## CaRh4Sn4Sr in No. 65, +1.5% [001] uniaxial strain
PET-OMAD-S (machine-learned potential) results
remark: without LO-TO splitting
top optical phonon: 230 cm⁻¹

## MoB2 in Pmmn
PBEsol results
bulk modulus: 300 GPa
lab value: MoB2 (R-3m): bulk modulus = 314 GPa (powder, synchrotron XRD in diamond anvil cell to 24.1 GPa)

## As2CaLaPd2 in No. 164, +2.4% [11-20] uniaxial strain
PBEsol results
remark: without LO-TO splitting
top optical phonon: 224 cm⁻¹

## AlB2N3 in No. 119, at 3 GPa
PBEsol results
remark: without LO-TO splitting
top optical phonon: 1115 cm⁻¹

## rhombohedral potassium metaniobate in No. 160, biaxially strained by +2% in the (11-20) plane
AM05 results
energy relative to the unstrained cell: 6.326 meV/atom
mean in-plane stress, positive in tension: 4.043 GPa

## Ta2Nb2AsN3 in Pmm2, -1.6% biaxial strain in the (001) plane
HSE06 results
volume: 12 Å³ per atom

## YbPdLi4 in F-43m
r2SCAN results
density: 4.726 g/cm³
mean distance to the nearest neighbour: 2.786 Å
lattice constant a: 7.558 Å
mean distance from the Li site to its 6 nearest neighbours: 2.672 Å

## MoW2 in Cmme
PBEsol+DMFT results
largest lasting moment of a d shell in the paramagnet: 0.106 μB
largest instantaneous moment of a d shell: 1.741 μB
mass enhancement of the quasiparticles: 1.041

## K2LiNaSSe in No. 25
r2SCAN results
static permittivity: 10

## IrNbRu in No. 194
r2SCAN results
resistivity at 300 K: 27 μΩ cm

## Ga4N2PAs in R3m, on the lattice of Al4N2PAs
HSE06 results
density of states within about 0.2 eV of the Fermi level: 0.057 states/eV per atom

## MgMn2O8 in No. 164
r2SCAN+D3(BJ) results
lattice constant a: 5.552 Å
lattice constant c: 5.526 Å
density: 2.951 g/cm³
mean distance to the nearest neighbour: 1.629 Å

## Mo6NbTa in No. 123, (100) in-plane biaxial strain of +2%, no out-of-plane cell relaxation
PET-MAD-S 1.6 (machine-learned potential) results
lowest optical phonon at the zone centre (negative if imaginary): 104.3 cm⁻¹

## SSbSc in No. 129
HSE06 results
computed band gap: 0.0 eV

## Co2CuHf in No. 123, in the HfRh2Cu lattice
PBEsol results
remark: without LO-TO splitting
top optical phonon: 203 cm⁻¹

## Br3ClRb4 in No. 221
HSE06 results
remark: without LO-TO splitting
top optical phonon: 91 cm⁻¹

## Ag2CaSe2 in No. 164, in the SrAg2Se2 lattice
AK13 results
mean electronic relative permittivity: 6.014
long-wavelength refractive index (mean over directions): 2.452

## BeSeTe4Zn4 in No. 44
HSE06 results
computed smallest direct gap: 2.339 eV

## AlCa2SiZn2 in No. 187
PBEsol results
resistivity times mean free path, ρλ (in the basal plane): 17.54 10⁻¹⁶ Ω m²
resistivity times mean free path, ρλ (along c): 12.01 10⁻¹⁶ Ω m²
Poisson's ratio (Hill average): 0.203
longitudinal speed of sound in a polycrystal: 5.357 km/s
transverse speed of sound in a polycrystal: 3.270 km/s
elastic Debye temperature: 391.3 K

## LaMgNO in No. 26
vdW-DF3-opt2 results
remark: doubtful
hole mass (harmonic mean over directions): 1.005 m_e

## C6CrMoSi4 in No. 156
TPSS results
net moment: 0.2 μB per atom

## Al4AsNP2 in No. 38
PET-OMAD-S (machine-learned potential) results
lowest optical phonon at the zone centre (negative if imaginary): 55.54 cm⁻¹

## YAlO3 (yttrium monoaluminate) in No. 155
optB88-vdW results
remark: doubtful: it includes the strain energy of another functional's geometry
energy of formation: -3.5 eV per atom
lab value: YAlO3 (perovskite, Pnma): formation enthalpy = -1813.4 kJ/mol (298 K)

## AgAsBa2O6 in No. 87
r2SCAN+rVV10 results
remark: doubtful: it includes the strain energy of another functional's geometry
energy of formation: -1.9 eV per atom